First-principles data

| crystal | symmetry | theory | rigidity modulus [GPa] | modulus of elasticity in tension [GPa] | experimental value |
|---|---|---|---|---|---|
| K3S6ScY2 | C2/m, monoclinic | r²SCAN | 32 | 78 | - |
| In7SnO12 | Pa-3 | r²SCAN | 61 | 163 | - |
| (ClF4)(BF4) | Amm2 | r2SCAN+rVV10 | 11 | 27 | - |
| P4Th3 | I-43d, cubic | r²SCAN | 60 | 153 | - |
| Co3N4Ru | P-43m, cubic | r²SCAN | 59 | 162 | - |
| AlNbO8Sr4 | P2_1/c, monoclinic | r2SCAN+rVV10 | 51 | 132 | - |
| BaGaMgNaSe4 | I-4, tetragonal | GGA-PBEsol | 16 | 41 | - |
| ReTcTeTi | P4/nmm, tetragonal | r²SCAN | 88 | 233 | - |
| Bi2O2(TeO3) | Aem2 | r2SCAN+rVV10 | 31 | 77 | - |
| PaCuGe | P63/mmc | r²SCAN | 78 | 196 | - |
| Mo2CH | P-3m1, trigonal | r²SCAN | 111 | 292 | - |
| Fr2GeO3 | C2/m | r²SCAN | 8 | 22 | - |
| InMg2N | P6_3/mmc, hexagonal | r²SCAN | 23 | 61 | - |
| HgMn5Rb2Te8Tl2 | P2_12_12, orthorhombic | r2SCAN+rVV10 | 10 | 25 | - |
| Al4As2S3 | Pca2_1, orthorhombic | r²SCAN | 31 | 76 | - |
| Cd2MgP2 | P-3m1, trigonal | r²SCAN | 23 | 62 | - |
| SrHg3Ti4O12 | R-3 | r²SCAN | 75 | 195 | - |
| AgIrLi2 | Fm-3m, cubic | r²SCAN | 33 | 87 | - |
| Ti3CdN | Pm-3m | GGA-PBEsol | 91 | 231 | - |
| BeSeZr | P-3m1, trigonal | GGA-PBEsol | 17 | 44 | - |
| HfO2 | P42/nmc | GGA-PBEsol | 69 | 185 | HfO2 (P21/c): shear modulus = 109.2 GPa (powder, sonic resonance at room temperature); HfO2 (monoclinic, P21/c): Young's modulus = 240 GPa (298 K) |
| Al2K8O7 | Pa-3, cubic | r²SCAN | 12 | 34 | - |
| Ba2SSn4Te5 | P-3m1, trigonal | r2SCAN+rVV10 | 27 | 67 | - |
| CmO2 | Fm-3m, cubic | r²SCAN | 51 | 139 | - |